First-principles data

## Zn2SeTe [P-4m2]
GW (G0W0 from PBE) results
theoretical smallest direct gap: 1.806 eV
experimental value: ZnSe0.5Te0.5 (alloy, F-43m): band gap = 2.12 eV

## orthorhombic VWSi₄ [Cmmm, No. 65], on the lattice of TaWSi4
LDA (VWN) results
density of states within about 0.2 eV of the Fermi level: 0.349 states/eV per atom

## Mg2Si [Fm-3m], +0.5% biaxial strain in the (110) plane
LDA results
energy relative to the unstrained cell: 0.283 meV/atom
mean in-plane stress, positive in tension: 0.678 GPa

## cubic Ag₂O, at 12 GPa
r2SCAN results
lattice constant a: 4.585 Å
density: 7.986 g/cm³
mean distance to the nearest neighbour: 1.985 Å
shortest distance from Ag to its first shell of neighbours: 1.985 Å
longest distance from Ag to its first shell of neighbours: 1.985 Å
change in volume: -10.30 %
experimental value: Ag2O (C3 (cuprite type), Pn-3m) at ambient pressure: a = 4.74 Å (diffraction); Ag2O (cubic, Pn-3m) at ambient pressure: density = 7.22 g/cm³ (298 K)

## tetragonal TiAgAl [I4mm, No. 107]
MACE-MPA-0 (machine-learned potential) results
volume: 16 Å³ per atom

## zinc blende BP [F-43m, No. 216], -0.5% uniaxial strain along [110]
GFN1-xTB (tight binding) results
volume: 12 Å³ per atom
experimental value: unstrained BP (F-43m): volume = 11.68 Å³/atom (diffraction)

## Mo2AsB [P-6m2]
PBEsol results
lowest optical phonon at the zone centre (negative if imaginary): 204.2 cm⁻¹
resistivity from phonons at 300 K (in the basal plane): 23.81 μΩ cm
resistivity from phonons at 300 K (along c): 17.14 μΩ cm
electron-phonon coupling constant λ: 0.344
electrons' mean free path at 300 K: 7.454 nm

## B1 LaTe
LDA results
density of states within about 0.4 eV of the Fermi level: 0.604 states/eV per atom

## tetragonal TiNbCN [P4/mmm, No. 123]
MACE-MPA-0 (machine-learned potential) results
elastic constant C44: 139.1 GPa
Poisson's ratio (Hill average): 0.253
longitudinal speed of sound in a polycrystal: 8.930 km/s
transverse speed of sound in a polycrystal: 5.133 km/s
elastic Debye temperature: 775.9 K
experimental value: TiNbCN (alloy, Fm-3m): Poisson's ratio = 0.22 (sound velocity)

## cubic AgCd [Pm-3m, No. 221], at 3 GPa
PBE results
volume: 19 Å³ per atom
experimental value: AgCd (Pm-3m) at ambient pressure: volume = 18.46 Å³/atom (diffraction)

## InSb
r2SCAN+D3(BJ) results
volume: 34 Å³ per atom
experimental value: volume = 34.12 Å³/atom (diffraction)

## rock salt HfN, -0.8% uniaxial strain along [110]
PBEsol results
density of states within about 0.2 eV of the Fermi level: 0.298 states/eV per atom
mean Fermi velocity: 11.03 10⁵ m/s
Drude plasma energy (mean over directions): 9.309 eV
resistivity times mean free path, ρλ (mean over directions): 6.512 10⁻¹⁶ Ω m²
energy relative to the unstrained cell: 0.869 meV/atom
uniaxial stress, positive in tension: -3.111 GPa
experimental value: HfN (Fm-3m): plasma energy = 7.3 eV (film, 295 K, Drude-Lorentz fit to published optical spectra)

## Na2HgO2 [I4/mmm], -4.5% biaxial strain in the (001) plane
PBEsol results
shear modulus (Hill average): 27.04 GPa
Young's modulus (Hill average): 71.41 GPa
elastic constant C11: 111.8 GPa
elastic constant C12: 41.66 GPa
elastic constant C13: 30.99 GPa

## wurtzite ZnSe [P6₃mc, No. 186]
PBE results
theoretical band gap: 1.2 eV
experimental value: band gap = 2.8 eV (wurtzite, 300 K, direct)

## orthorhombic Si₂GeSn [Pmm2, No. 25]
PBEsol results
lattice constant a: 4.052 Å
lattice constant b: 4.074 Å
lattice constant c: 5.779 Å
density: 4.309 g/cm³
mean distance to the nearest neighbour: 2.446 Å
shortest distance from Ge to its first shell of neighbours: 2.430 Å

## β1-Ni₃Si, -2.4% uniaxial strain along [110], other dimensions held
PBEsol results
mean Fermi velocity: 1.723 10⁵ m/s
Drude plasma energy (mean over directions): 1.879 eV
resistivity times mean free path, ρλ (mean over directions): 24.16 10⁻¹⁶ Ω m²
energy relative to the unstrained cell: 8.441 meV/atom
uniaxial stress, positive in tension: -11.38 GPa

## cubic RuWMo₂ [Fm-3m, No. 225]
r2SCAN results
formation energy: 0.2 eV per atom

## tetragonal LiGaO₂ [I4₁/amd, No. 141]
PBEsol results
volume: 9 Å³ per atom
experimental value: LiGaO2 (Pna21): volume = 10.75 Å³/atom (diffraction)

## B2 RuAl [Pm-3m], +3% shear strain between [110] and [001]
PBEsol results
mean distance to the nearest neighbour: 2.541 Å
shortest distance from Ru to its first shell of neighbours: 2.541 Å
longest distance from Ru to its first shell of neighbours: 2.613 Å

## gamma-TiAl [P4/mmm, No. 123], -1.5% biaxial strain in the (001) plane
r2SCAN results
theoretical band gap: 0.0 eV
experimental value: unstrained TiAl (phase not stated): band gap = 0 eV (metallic, no gap)

## cubic Ba₃Sr [Fm-3m, No. 225]
PBE+D3 results
density of states within about 0.4 eV of the Fermi level: 1.427 states/eV per atom

## rhombohedral InAlO₃ [R3m, No. 160], -0.5% biaxial strain in the (0001) plane
PBEsol results
remark: without LO-TO splitting
highest zone-center phonon frequency: 648 cm⁻¹

## cubic CaSiF₆ [Fm-3m, No. 225]
vdW-DF-C09 results
Poisson's ratio (Hill average): 0.324
longitudinal speed of sound in a polycrystal: 6.550 km/s
transverse speed of sound in a polycrystal: 3.340 km/s
elastic Debye temperature: 449.2 K

## diamond cubic Sn, +1.6% biaxial strain in the (110) plane
PBEsol results
volume: 36 Å³ per atom
experimental value: unstrained Sn (Fd-3m): volume = 34.19 Å³/atom (diffraction)